Q: What does HISS give for Co2Al2Ge [P-3m1]?
A: The C33 is 333.9 GPa, the C44 is 114.8 GPa, the Poisson's ratio (Voigt–Reuss–Hill average) is 0.250, the longitudinal sound velocity vl (polycrystalline) is 7.194 km s⁻¹, the shear sound speed (polycrystalline) is 4.152 km s⁻¹ and the Debye temperature (elastic) is 586.9 K.

Q: What does HSE06 give for LaInAl [P63/mmc] (remark: doubtful: it relaxed to a cell whose proportions differ from the given one's by over 8%)?
A: The C33 is 43.85 GPa, the C44 is 58.00 GPa, the Poisson's ratio (Voigt–Reuss–Hill average) is 0.221, the longitudinal sound velocity vl (polycrystalline) is 4.206 km s⁻¹, the shear sound speed (polycrystalline) is 2.518 km s⁻¹ and the Debye temperature (elastic) is 278.2 K.

Task: estimate the r2SCAN result for AuCoO2 [R-3m].
Answer: C33 465.8 GPa, C44 39.27 GPa, Poisson's ratio (Voigt–Reuss–Hill average) 0.344, longitudinal sound velocity vl (polycrystalline) 5.371 km s⁻¹, shear sound speed (polycrystalline) 2.617 km s⁻¹ and Debye temperature (elastic) 393.8 K

Q: What does PBEsol give for YCuZnAl2 [I4mm]?
A: The C33 is 141.9 GPa, the C44 is 62.10 GPa, the Poisson's ratio (Voigt–Reuss–Hill average) is 0.268, the longitudinal sound velocity vl (polycrystalline) is 5.655 km s⁻¹, the shear sound speed (polycrystalline) is 3.185 km s⁻¹ and the Debye temperature (elastic) is 407.7 K.

Measurements on CuAlTe2 (chalcopyrite, I-42d) find a Debye temperature of 303 K.
Q: What does PBEsol give for CuAlTe2 (copper aluminum telluride) [R3m]?
A: The C33 is 98.10 GPa, the C44 is 19.08 GPa, the Poisson's ratio (Voigt–Reuss–Hill average) is 0.335, the longitudinal sound velocity vl (polycrystalline) is 3.950 km s⁻¹, the shear sound speed (polycrystalline) is 1.969 km s⁻¹ and the Debye temperature (elastic) is 219.5 K.

Task: estimate the HSE12 result for Ca2HgNSb [P4/mmm].
Answer: C33 108.8 GPa, C44 46.35 GPa, Poisson's ratio (Voigt–Reuss–Hill average) 0.257, longitudinal sound velocity vl (polycrystalline) 4.312 km s⁻¹, shear sound speed (polycrystalline) 2.467 km s⁻¹ and Debye temperature (elastic) 292.6 K

Measurements on Ta4CoSi (P4/mcc) find a Debye temperature of 346 K (polycrystal, calorimetric, heat capacity at 0.6-10 K).
Q: What does PBEsol give for Ta4CoSi [I422]?
A: The C33 is 369.3 GPa, the C44 is 108.1 GPa, the Poisson's ratio (Voigt–Reuss–Hill average) is 0.304, the longitudinal sound velocity vl (polycrystalline) is 5.073 km s⁻¹, the shear sound speed (polycrystalline) is 2.689 km s⁻¹ and the Debye temperature (elastic) is 359.1 K.

Task: estimate the HSE06 result for ZrCuSn [P63mc].
Answer: C33 165.1 GPa, C44 78.88 GPa, Poisson's ratio (Voigt–Reuss–Hill average) 0.247, longitudinal sound velocity vl (polycrystalline) 5.077 km s⁻¹, shear sound speed (polycrystalline) 2.945 km s⁻¹ and Debye temperature (elastic) 366.3 K

Task: estimate the PBEsol result for WZrC2 [P-6].
Answer: C33 574.1 GPa, C44 116.2 GPa, Poisson's ratio (Voigt–Reuss–Hill average) 0.343, longitudinal sound velocity vl (polycrystalline) 6.125 km s⁻¹, shear sound speed (polycrystalline) 2.998 km s⁻¹ and Debye temperature (elastic) 438.5 K

Task: estimate the r2SCAN result for WC-type ZrSe [P-6m2].
Answer: C33 250.0 GPa, C44 121.5 GPa, Poisson's ratio (Voigt–Reuss–Hill average) 0.243, longitudinal sound velocity vl (polycrystalline) 5.729 km s⁻¹, shear sound speed (polycrystalline) 3.340 km s⁻¹ and Debye temperature (elastic) 405.4 K

Task: estimate the PBEsol result for V2W3C2N3 [P-6m2].
Answer: C33 843.7 GPa, C44 222.8 GPa, Poisson's ratio (Voigt–Reuss–Hill average) 0.229, longitudinal sound velocity vl (polycrystalline) 7.503 km s⁻¹, shear sound speed (polycrystalline) 4.446 km s⁻¹ and Debye temperature (elastic) 690.3 K

Q: What does PBEsol give for MgSc3Ag2 [P4/mmm]?
A: The C33 is 68.15 GPa, the C44 is 52.05 GPa, the Poisson's ratio (Voigt–Reuss–Hill average) is 0.312, the longitudinal sound velocity vl (polycrystalline) is 4.595 km s⁻¹, the shear sound speed (polycrystalline) is 2.399 km s⁻¹ and the Debye temperature (elastic) is 292.3 K.